DFT results

According to DFT (PBEsol), orthorhombic Sr5CaHfO8 [Immm] has a mean atomic volume of 17 A^3/atom.
According to PET-OMat-S (machine-learned potential), Zr5GaCd2 [I4/mcm] has a mean atomic volume of 22 A^3/atom.
At the r2SCAN meta-GGA level, Si2GeN4 [P21/m] shows a mean atomic volume of 11 A^3/atom.
According to PET-OMAD-S (machine-learned potential), monoclinic Mg2CdHgSe4 [Cm] has a mean atomic volume of 27 A^3/atom.
At the HSE06 hybrid DFT level, monoclinic La3Mo2WN6 [C2/m] shows a mean atomic volume of 14 A^3/atom.
At the HISS level, Zn2Cd4S5Se [P1] shows a mean atomic volume of 24 A^3/atom.
At the r²SCAN+D3(BJ) level, rhombohedral Y2CBr2 [R-3m] shows a mean atomic volume of 24 A^3/atom.
At the BEEF-vdW level, Rb2MoWBr12 [R-3m] shows a mean atomic volume of 37 A^3/atom.
According to r2SCAN meta-GGA, monoclinic ordered Ta0.25Nb0.75W2 [Cm] has a mean atomic volume of 17 A^3/atom.
According to r2SCAN meta-GGA, orthorhombic ordered WSi0.5Ge1.5 [Amm2] has a mean atomic volume of 15 A^3/atom.
At the r2SCAN meta-GGA level, tetragonal Co3Pt4Cu [P4/mmm] shows a mean atomic volume of 13 A^3/atom.
At the MACE-MPA-0+D3(BJ) (machine-learned potential) level, monoclinic Sr3Ga2P4 [C2/c] shows a mean atomic volume of 24 A^3/atom.
At the r²SCAN+rVV10 level, triclinic KC2N5H4O6 [P1] shows a mean atomic volume of 11 A^3/atom.
At the PET-MAD-S 1.6 (machine-learned potential) level, monoclinic Ag3In2Sn2 [C2/m] shows a mean atomic volume of 23 A^3/atom.
According to r2SCAN meta-GGA, tetragonal WNi3Zn2 [P4/mmm] has a mean atomic volume of 12 A^3/atom.
At the PET-OMat-S (machine-learned potential) level, TaWB [P4/mbm] shows a mean atomic volume of 13 A^3/atom.
At the MACE-MPA-0 (machine-learned potential) level, monoclinic Li2CdSiSe3Te [Cm] shows a mean atomic volume of 26 A^3/atom.
According to DFT (PBEsol), CsKAg2F6 [I422] has a mean atomic volume of 17 A^3/atom.
At the r2SCAN meta-GGA level, monoclinic Sr4HfTi3O11 [Pm] shows a mean atomic volume of 13 A^3/atom.
At the LAK level, triclinic Rb2Al2Se3S [P1] shows a mean atomic volume of 31 A^3/atom.
At the MACE-MPA-0 (machine-learned potential) level, LiCdTi2Al2Ga2 [Fmm2] shows a mean atomic volume of 16 A^3/atom.
At the r2SCAN meta-GGA level, Ti2N [P-31m] shows a mean atomic volume of 12 A^3/atom. As measured, Ti2N (I41/amd) has a volume of 12.58 Å³/atom (diffraction).
According to SevenNet-l3i5 (machine-learned potential), cubic Y2RuCo [Fm-3m] has a mean atomic volume of 19 A^3/atom.
According to PET-OMat-S (machine-learned potential), Sr2Pt3Zn6 [P-62m] has a mean atomic volume of 20 A^3/atom.